First-principles data

formula & space group & system & method & result & experimental value \\
\hline
Ti3CuO & Cmcm, no. 63 & - & DFT (r2SCAN) & net magnetization 0.0 μ_B/atom & - \\
MgZnSnGeN4 & Pc & - & DFT (r2SCAN) & K_0 156 GPa & - \\
CsSb2O4(PO4) & C2/m, no. 12 & - & DFT (r2SCAN) & mean atomic volume 16 A^3/atom & volume 15.97 Å³/atom (diffraction) \\
LiMg7(IO4)(SO4)7 & P1 & - & r²SCAN0 & calculated E_g 4.8 eV & - \\
PdRuIr2Te8 & P-1, no. 2 & - & r²SCAN+rVV10 & mass density 9.28 g/cm3; decomposition energy ΔE_d (compound minus competing phases) 24 meV/atom; cohesive energy of the solid 4.20 eV/atom; total DOS at the Fermi energy 0.24 per eV per atom & - \\
GdNi4Al (201) & Cmmm, no. 65 & - & DFT (r2SCAN) & surface energy γ 1.9 J/m2 & - \\
RbAl3SnAs4 & P3m1, no. 156 & - & r²SCAN+rVV10 & formation energy from the elements -0.5 eV/atom & - \\
Ac2IrN3 (001) & Immm, no. 71 & - & r²SCAN+rVV10 & E_vac − E_F 2.4 eV & - \\
Si5O9Te & P21 & - & DFT (r2SCAN) & modulus of rigidity (G) 35 GPa; modulus of elasticity 66 GPa & - \\
ordered Cd0.8Zn0.2S & R3m, no. 160 & - & the study of doping limits (r²SCAN, against HSE06's band edges) & n-type pinning energy below the CBM -0.54 eV; p-type Fermi level limit above E_v 0.00 eV; doping limit (lesser of n-type and p-type) -0.54 eV & - \\
Cu2NiSi (201) & P21/m, no. 11 & no spin & DFT (r2SCAN) & E_vac − E_F 4.9 eV & - \\
Sc2Zr2C3Cl2 & P-3m1 & - & r²SCAN+rVV10 & mean atomic volume 16 A^3/atom & - \\
LiGaSi2O6 & C2/c & (100) surface & DFT (r2SCAN) & surface energy γ 1.1 J/m2 & - \\
TiTaN2 & P4/mmm, no. 123 & - & DFT (r2SCAN) & elongation of the Wulff shape 1.1; equilibrium morphology flatness 1; Wulff area ratio A_{hkl}/A_total for the dominant form 69 %; Wulff-shape surface energy Σγ_hkl A_hkl/ΣA_hkl 1.39 J/m2; E_form (5 nm NP) -1.367 eV/atom; particle sphericity from the Wulff construction 0.81 & - \\
AlV4O8 & R3m, no. 160 & - & r²SCAN+U & mass density 4.27 g/cm3; decomposition energy ΔE_d (compound minus competing phases) 120 meV/atom & - \\
TiMo6S14Cl12 & R-3m & - & r²SCAN+D4 & formation energy from the elements -1.0 eV/atom & - \\